gallium monosulfide (GaS) (P63/mmc, No. 194), input structure: wurtzite (B4) / r²SCAN / average volume per atom 21.3 Å3/atom
Ta2WRu4Co (C2/m) / PET-OMat-S (machine-learned potential) / bulk modulus 254 GPa
CrRh5 (P4/mmm, No. 123) / MS-B86bl / formation energy -0.01 eV/atom
ordered Mg0.4Cd0.4Zn0.2Se (P1, No. 1), at the lattice parameters of Mg2Cd2ZnS5 / r²SCAN / average electron effective mass 0.18 m₀
CuSnBi (R-3m) / HSE06+D3(BJ) / density of states within about 0.2 eV of the Fermi energy 0.306 states/eV per atom
UPt (Cmcm, No. 63), biaxially strained by +1.2% in the (001) plane / GGA-PBEsol (remark: doubtful: a label or description may not fit the structure that was computed) / lowest ω_opt(Γ) (< 0 if imaginary) 64.69 cm^-1
Ag5In2 (Cccm, No. 66) / PET-OMat-S (machine-learned potential) / average volume per atom 19.9 Å3/atom
ordered LiMg0.5Cd0.5N (R3m, No. 160) / HSEsol / average electron effective mass 0.18 m₀
KNaLiAg3P2 (R3m, No. 160) / GGA-PBEsol / average electron effective mass 0.30 m₀
D03 Cu3Al, biaxially strained by +1.5% in the (110) plane / r²SCAN / average volume per atom 12.3 Å3/atom
YSc2AlN4 (C2/m, No. 12), biaxially strained by +1% in the (010) plane / r²SCAN / cell length a 10.69 Å / b-axis length 3.173 Å / unit-cell edge length c 5.632 Å / mass density 4.618 g/cc / nearest-neighbor distance averaged over all atoms 2.201 Å / shortest Sc–neighbor distance in the first coordination shell 2.188 Å
bismuth disulfide (BiS2) (C2/m, No. 12) / HSE06+D3 (remark: doubtful) / m_h* (harmonic average over directions) 0.410 m₀
TaF3Cl (Pm-3m) / LDA / average volume per atom 12.7 Å3/atom
InSiTe3 (P-31m) / SevenNet-l3i5+D3(BJ) (machine-learned potential) / average volume per atom 30.7 Å3/atom
TiTaNb2W4 (C2/m) / AM05 / density of states within about 0.2 eV of the Fermi energy 0.992 states/eV per atom
MnTiVO4 (Cm), +1.6% biaxial strain in the (010) plane / MACE-MPA-0 (machine-learned potential) / total energy per atom referenced to zero strain 4.392 meV/atom / half-trace of the in-plane stress tensor (compression negative) 3.836 GPa
MgLaCu2Sb2 (P-3m1) / GGA-PBEsol / average volume per atom 20.9 Å3/atom
AgCu4NiAl2 (Pm, No. 6) / PET-OMat-S (machine-learned potential) / bulk modulus 132 GPa
cubic perovskite silver tantalate, at the lattice parameters of KTaO3 / r²SCAN / calculated E_g 2.34 eV
Ga4NP2As (P3m1, No. 156) / vdW-DF-cx / density of states within about 0.2 eV of the Fermi energy 0.056 states/eV per atom
Ti2TlN (R3m) / revTPSS (remark: doubtful: it includes the strain energy of another functional's geometry) / formation energy -1.00 eV/atom
MgHg2Hf3Ti3Ag3 (Cmm2, No. 35), uniaxially strained by +1% along [010] / r²SCAN+SOC / density of states within about 0.4 eV of the Fermi energy 0.555 states/eV per atom
RuF2Cl2 (Cmmm, No. 65) / r²SCAN+rVV10 (remark: not the ground state) / total magnetic moment per atom 0.40 μB/atom
WRu2Co (Pmm2) / r²SCAN+rVV10 / formation energy 0.05 eV/atom
ScTlS2 (R-3m, No. 166) / MACE-MPA-0 (machine-learned potential) / elastic stiffness constant C44 24.00 GPa / Poisson's ratio ν_H in the Hill approximation 0.260 / longitudinal sound velocity v_l (polycrystalline) 3.858 km/s / transverse wave speed c_T in a polycrystalline solid 2.198 km/s / θ_D^el 253.3 K
C7H3F2As (P21/m, No. 11) / PET-MAD-S 1.6+D3(BJ) (machine-learned potential) (remark: doubtful: it relaxed to a cell whose proportions differ from the given one's by over 8%) / formation energy -0.11 eV/atom
V11Ir (Immm, No. 71) / r²SCAN / density of states within about 0.4 eV of the Fermi energy 1.199 states/eV per atom / Hill-averaged shear modulus G_H 60.26 GPa / E_VRH 165.2 GPa / Poisson's ratio ν_H in the Hill approximation 0.371 / longitudinal sound velocity v_l (polycrystalline) 6.110 km/s / transverse wave speed c_T in a polycrystalline solid 2.766 km/s
TiCo2Al5 (I4/mmm, No. 139) / r²SCAN / density of states within about 0.2 eV of the Fermi energy 0.448 states/eV per atom / Hill-averaged shear modulus G_H 103.9 GPa / E_VRH 250.3 GPa / elastic stiffness constant C11 267.4 GPa / elastic stiffness constant C12 80.66 GPa / elastic stiffness constant C13 89.24 GPa
polar orthorhombic hafnium(IV) oxide (Pca21, No. 29) / HSE06 / average volume per atom 11.1 Å3/atom; vs experiment: HfO2 (P21/c): volume 11.53 Å³/atom (diffraction)
ZrVS2 (Pmma, No. 51) / SevenNet-l3i5 (machine-learned potential) / formation energy -1.12 eV/atom
Ba3Sr3Zn2CdSn3 (Imm2) / r²SCAN / formation energy -0.55 eV/atom
ordered Sc3Te0.5Se0.5 (Amm2, No. 38), biaxially strained by +3% in the (001) plane / HISS+SOC (remark: doubtful: the average over energy may be far from the value at the Fermi level itself, and can even change the other way) / density of states within about 0.2 eV of the Fermi energy 0.852 states/eV per atom